Task: estimate the GGA-PBE result for MoN3Nb2 (No. 164).
Answer: heat of formation -0.68 eV atom⁻¹

Q: What does GGA-PBE give for α-Al?
A: The elastic stiffness coefficient c44 is 39.83 GPa.
Experimentally, it has a C44 of 28.34 GPa (single crystal, 300 K).

Q: What does GGA-PBEsol give for rocksalt PbSe (No. 225) (pressurized to 1 GPa) (remark: doubtful: the gap is so narrow that the bands may be crossed or inverted)?
A: The computed electronic band gap is 0.11 eV.
In the lab, PbSe (cubic, Fm-3m) at ambient pressure shows a band gap of 0.27 eV (300 K).

Q: What does GGA-PBE give for corundum-type Ga2O3 ((0001) plane strained biaxially by -1%)?
A: The atomic volume is 10.0 Å3/atom.
As measured, unstrained Ga2O3 (C2/m) has a volume of 10.44 Å³/atom (273 K, diffraction).

Q: What does GGA-PBE give for CdPbS2 (No. 156)?
A: The heat of formation is -0.49 eV atom⁻¹.

Task: estimate the PET-OMat-S (machine-learned potential) result for ordered Hf0.5Zr0.5C (No. 227).
Answer: heat of formation -0.96 eV atom⁻¹

Task: estimate the MACE-MPA-0 (machine-learned potential) result for PbBi2Te4 (I-4m2) (at 6 GPa).
Answer: atomic volume 32.6 Å3/atom

Task: estimate the LDA result for Al2Ga3InN6 (No. 157).
Answer: effective mass of electrons 0.21 m_0